Calculated properties

- FrTl2NbSe3S [Cm]: PET-MAD-S 1.6 (machine-learned potential) polycrystalline shear wave velocity 0.999 km s⁻¹, Debye temperature derived from elastic moduli 102.8 K
- AgZn2GaTe4 [I-42m, tetragonal]: MACE-MPA-0 (machine-learned potential) lowest zone-centre optic mode frequency (negative when imaginary) 40.36 cm^-1
- LaNi4In [F-43m, cubic]: MACE-MPA-0 (machine-learned potential) formation energy per atom -0.31 eV/atom
- Ti3Si4C7 [R3m]: HSE06 hybrid DFT (remark: without LO-TO splitting) highest phonon wavenumber at q = 0 (without LO–TO splitting) 891 cm^-1
- AgNO3 [R-3c]: CHGNet 0.3.0 (machine-learned potential) volume per atom 10.4 A^3/atom [lab value: AgNO3 (Pbca): volume 12.97 Å³/atom (diffraction)]
- Sr2IrCuN2 [Pmmm, orthorhombic]: DFT (PBEsol) lowest zone-centre optic mode frequency (negative when imaginary) 71.81 cm^-1
- Ca2AuN [R-3m, rhombohedral]: r2SCAN meta-GGA electron effective mass m* 0.17 m_e
- BeZnSTe [R3m, rhombohedral]: HSE06 hybrid DFT calculated bandgap 1.76 eV
- SnSi3 [P-4m2]: DFT (PBEsol) (remark: doubtful) κL,c(300 K) 39.55 W m-1 K-1
- Ca2AgPtIn4 [Amm2, orthorhombic]: DFT (PBEsol) DOS near EF (about ±0.4 eV) 0.385 states/eV per atom, G_VRH 31.10 GPa, polycrystalline Young's modulus (Hill) 80.74 GPa, ω_max(Γ) of the simulation cell 188.4 cm^-1, E_mix (ref. CaPtIn2 and CaAgIn2, both Cmcm) 10.37 meV per atom, Poisson's ratio from the Hill-averaged bulk and shear moduli 0.298
- FeCoNi2 [P4/mmm, tetragonal], -2% biaxial strain in the (001) plane: HISS (remark: doubtful: it relaxed to a cell whose proportions differ from the given one's by over 8%) volume per atom 11.3 A^3/atom
- Si5C3Ge2 [I-4m2, tetragonal]: HISS incompressibility 156 GPa